Computed values

MoSeTe (P-3m1) was studied in rev-vdW-DF2, where its lattice constant a equals 3.418 Å and its lattice constant c equals 13.56 Å.

Within DFT (PBEsol), Sn substituting for Bi in SrMg2Bi2 (P-3m1) (16.7% Sn) is found to have a lattice constant a of 4.772 Å, a lattice constant c of 7.904 Å, a mean distance from the doped site to its 4 nearest neighbours of 2.870 Å and a change in volume per atom of -0.639 %.

In3P2Sb (C222) was studied in r2SCAN meta-GGA, where its lattice constant a equals 6.121 Å, its lattice constant b equals 18.33 Å and its lattice constant c equals 6.128 Å.

Pb substituting for In in InGa2AlO6 (R3) (1 in 4) was studied in DFT-LDA, where its lattice constant a equals 5.065 Å, its lattice constant c equals 13.54 Å, its mean distance from the doped site to its 6 nearest neighbours equals 2.290 Å and its change in volume per atom equals 1.581 %.

Within r2SCAN meta-GGA, lutetium oxyfluoride (LuOF) (R-3m, rhombohedral) is found to have a lattice constant a of 3.733 Å, a lattice constant c of 18.60 Å, a density of 9.316 g/cm³, a mean distance to the nearest neighbour of 2.274 Å and a shortest distance between two atoms of 2.221 Å. Experimentally, it has a = 3.718, c = 18.52 Å (rhombohedral, hexagonal axes).

P_S (site 1 of 4) in zinc sulfide (ZnS) (R3m, rhombohedral) (site fraction 1/16) was studied in DFT (PBE), where its lattice constant a equals 3.839 Å, its lattice constant c equals 38.02 Å, its mean distance from the doped site to its 4 nearest neighbours equals 2.338 Å and its change in volume per atom equals 0.245 %.

InAlO3 (R32, rhombohedral) was studied in DFT (PBEsol), where its lattice constant a equals 5.192 Å, its lattice constant c equals 13.61 Å, its density equals 5.952 g/cm³, its mean distance to the nearest neighbour equals 1.973 Å and its mean distance from Al to its 6 nearest neighbours equals 1.954 Å.

Within DFT (PBE), TiVGe4 (F222, orthorhombic) is found to have a lattice constant a of 4.984 Å, a lattice constant b of 8.551 Å, a lattice constant c of 8.730 Å, a density of 6.951 g/cm³, a mean distance to the nearest neighbour of 2.610 Å and a shortest distance between two atoms of 2.607 Å.

Within DFT (PBEsol), AuSb2 (Pa-3) is found to have a lattice constant a of 6.671 Å, a density of 9.856 g/cm³, a mean distance to the nearest neighbour of 2.765 Å and a shortest distance between two atoms of 2.765 Å. Experimentally, it has a = 6.66 Å (cP12) and a density of 9.98 g/cm³ (aurostibite, synthetic).

Within DFT (PBEsol), ZrGe2 (Cmcm) is found to have a lattice constant a of 3.792 Å, a lattice constant b of 14.88 Å, a lattice constant c of 3.771 Å, a density of 7.385 g/cm³, a mean distance to the nearest neighbour of 2.675 Å and a shortest distance between two atoms of 2.597 Å. As measured, it has a = 3.789, b = 14.975, c = 3.761 Å (cell quoted from the structure determination in Acta Cryst. 10, on the paper's own axes).

S_P (9-fold site) in PdCuP (P-62m, hexagonal) (11.1% S-doped) was studied in r2SCAN meta-GGA, where its lattice constant a equals 6.257 Å, its lattice constant c equals 3.649 Å, its mean distance from the doped site to its 9 nearest neighbours equals 2.606 Å and its change in volume per atom equals 1.464 %.

PtNi2Al3 (Cmmm) was studied in DFT (PBEsol), where its lattice constant a equals 4.131 Å, its lattice constant b equals 12.33 Å, its lattice constant c equals 2.995 Å, its density equals 8.564 g/cm³, its mean distance to the nearest neighbour equals 2.504 Å and its shortest distance between two atoms equals 2.489 Å.

Within DFT (PBE), Pb substituting for Na in NaLiTaNbO6 (R3) (1 in 4) is found to have a lattice constant a of 5.469 Å, a lattice constant c of 13.91 Å, a mean distance from the doped site to its 6 nearest neighbours of 2.589 Å and a change in volume per atom of 2.746 %.

Within DFT (PBEsol), La2ReO5 (P4/n) is found to have a lattice constant a of 8.806 Å and a lattice constant c of 5.914 Å.

ordered Hf0.5Ti0.5N (P4/nmm, tetragonal) was studied in DFT (PBE), where its lattice constant a equals 3.125 Å, its lattice constant c equals 8.832 Å, its density equals 9.796 g/cm³, its mean distance to the nearest neighbour equals 2.122 Å and its shortest distance between two atoms equals 2.062 Å.

Na_Mg in ordered Mg0.5Zn0.5Se (P63mc, hexagonal) (1 in every 8, with +1.2% equibiaxial strain parallel to (0001) in the ordered crystal's frame) was studied in DFT (PBE), where its lattice constant a equals 4.197 Å, its lattice constant c equals 13.60 Å, its mean distance from the doped site to its 4 nearest neighbours equals 2.761 Å and its change in volume per atom equals 1.152 %.

Within DFT (PBEsol), Li2TaNbO6 (C2/m, monoclinic) is found to have a lattice constant a of 5.040 Å, a lattice constant b of 9.596 Å, a lattice constant c of 10.09 Å, a density of 5.348 g/cm³, a mean distance to the nearest neighbour of 1.976 Å and a β of the conventional cell of 102.4 °.

Al4TaNb3O16 (Immm) was studied in r2SCAN meta-GGA, where its lattice constant a equals 6.380 Å, its lattice constant b equals 6.492 Å and its lattice constant c equals 11.95 Å.

Within DFT (PBE), N_O (site 5 of 5) in NbVO5 (Cc, monoclinic) (10% N-doped) is found to have a lattice constant a of 12.44 Å, a lattice constant b of 4.876 Å, a lattice constant c of 5.673 Å, a mean distance from the doped site to its 2 nearest neighbours of 1.975 Å and a change in volume per atom of 2.269 %.

Within DFT (PBE), β-tungsten diphosphide is found to have a lattice constant a of 3.188 Å, a lattice constant b of 11.22 Å, a lattice constant c of 5.008 Å, a density of 9.113 g/cm³, a mean distance to the nearest neighbour of 2.282 Å and a shortest distance between two atoms of 2.175 Å. In experiments on it, a = 3.164, c = 4.98 Å (orthorhombic Cmc2_1, powder X-ray diffraction, on the paper's own axes) and the density is 9.17 g/cm³ (MoP2 type).

Within DFT (PBEsol), a (100) surface slab of Pd2Au3 (thickness ≈ 8 Å, indexed as {211} in the underlying cubic cell) is found to have a lattice constant a of 2.863 Å, a lattice constant b of 6.945 Å, a mean distance to the nearest neighbour of 2.743 Å and a height between the outermost atoms of 6.976 Å.

Ti_Fe in ScBi2FeO6 (R3, rhombohedral) (site fraction 1/4) was studied in DFT (PBE), where its lattice constant a equals 5.725 Å, its lattice constant c equals 14.39 Å, its mean distance from the doped site to its 6 nearest neighbours equals 2.018 Å and its change in volume per atom equals 0.277 %.

P_Si (site 3 of 11) in GeSi11 (Cm, monoclinic) (site fraction 1/33) was studied in DFT (PBEsol), where its lattice constant a equals 14.23 Å, its lattice constant b equals 3.844 Å, its lattice constant c equals 9.159 Å, its mean distance from the doped site to its 4 nearest neighbours equals 2.337 Å and its change in volume per atom equals -0.641 %.

N_P (site 2 of 2) in ordered GaP0.4As0.6 (R3m, rhombohedral) (site fraction 1/8) was studied in DFT (PBEsol), where its lattice constant a equals 3.910 Å, its lattice constant c equals 47.77 Å, its mean distance from the doped site to its 4 nearest neighbours equals 2.086 Å and its change in volume per atom equals -2.432 %.

Within DFT-LDA, ordered Ge0.9Sn0.1 (Cm, monoclinic) is found to have a lattice constant a of 6.997 Å, a lattice constant b of 4.069 Å, a lattice constant c of 16.62 Å, a density of 5.472 g/cm³, a mean distance to the nearest neighbour of 2.452 Å and a mean distance from Sn to its 4 nearest neighbours of 2.570 Å.

Within DFT (PBEsol), ordered CrAs0.5Sb0.5 (Pmn21, orthorhombic) is found to have a lattice constant a of 3.640 Å, a lattice constant b of 5.816 Å, a lattice constant c of 6.398 Å, a density of 7.372 g/cm³, a mean distance to the nearest neighbour of 2.516 Å and a shortest distance between two atoms of 2.465 Å.

In3Ga2AlN6 (P3m1, trigonal) was studied in DFT (PBEsol), where its lattice constant a equals 3.340 Å and its lattice constant c equals 16.44 Å.

Within DFT (PBEsol), C_N (next to 2 In and 4 Sc) in ordered Sc0.5In0.5N (P4/mmm, tetragonal) (site fraction 1/16) is found to have a lattice constant a of 3.228 Å, a lattice constant c of 4.579 Å, a mean distance from the doped site to its 6 nearest neighbours of 2.283 Å and a change in volume per atom of 0.506 %.

Within DFT (PBEsol), Ga_Ti (site 2 of 2) in CuFeTi2O6 (R3, rhombohedral) (site fraction 1/8) is found to have a lattice constant a of 5.036 Å, a lattice constant c of 13.79 Å, a mean distance from the doped site to its 6 nearest neighbours of 2.012 Å and a change in volume per atom of -0.287 %.

Within DFT (PBEsol), a (0001) film of Si3N4 (about 7 Å thick) is found to have a lattice constant a of 7.627 Å, a mean distance to the nearest neighbour of 1.681 Å and a height between the outermost atoms of 6.394 Å.

IrCoGeSi (P21, monoclinic) was studied in r2SCAN meta-GGA, where its lattice constant a equals 4.592 Å, its lattice constant b equals 4.724 Å, its lattice constant c equals 4.757 Å, its density equals 11.33 g/cm³, its mean distance to the nearest neighbour equals 2.321 Å and its β of the conventional cell equals 91.25 °.

Within DFT (PBEsol), Cd_Ga in GaVSe4 (I-4, tetragonal) (12.5% Cd-doped) is found to have a lattice constant a of 5.442 Å, a lattice constant c of 10.19 Å, a mean distance from the doped site to its 4 nearest neighbours of 2.624 Å and a change in volume per atom of 0.214 %.